Calculated properties

PbSn2ZnS4 (lead tin zinc sulfide) (Cm) by DFT-HSE06 => electron band mass 0.39 m_0
Ti2V2C3 (titanium vanadium carbide) (I4/mmm) by PET-OMat-S (machine-learned potential) (remark: without LO-TO splitting) => ω_max(Γ) 705 cm⁻¹
CuInSn (F-43m) by PET-OMAD-S (machine-learned potential) => B0 65 GPa
PdAuIn2 (P-3m1), +1.5% biaxial strain in the (0001) plane by PET-OMat-S (machine-learned potential) => minimum optical phonon frequency ω_min at the Γ point (imaginary modes negative) 72.71 cm⁻¹
La2AgIn3 (P3m1), at 4.5 GPa by DFT-r2SCAN => lattice parameter a 4.839 Å, cell parameter along the c axis 7.693 Å, theoretical density 7.771 g/cm³, mean nearest-neighbour (NN) spacing 2.981 Å, shortest In nearest-neighbour distance 2.833 Å, longest center-to-vertex distance in the In coordination polyhedron 3.704 Å
Br3Ca3Sb (Pm-3m) by DFT (LDA) (remark: doubtful: it includes the strain energy of another functional's geometry) => E_form -1.91 eV per atom
KNaCdTe2 (I-4m2) by DFT (LDA) (remark: without LO-TO splitting) => ω_max(Γ) 218 cm⁻¹
F4Si (I-43m) by r2SCAN+D3(BJ) (remark: doubtful: two programs disagree under rev-vdW-DF2) => atomic volume 14.2 Å^3/atom; vs expt.: volume = 15.83 Å³/atom (diffraction)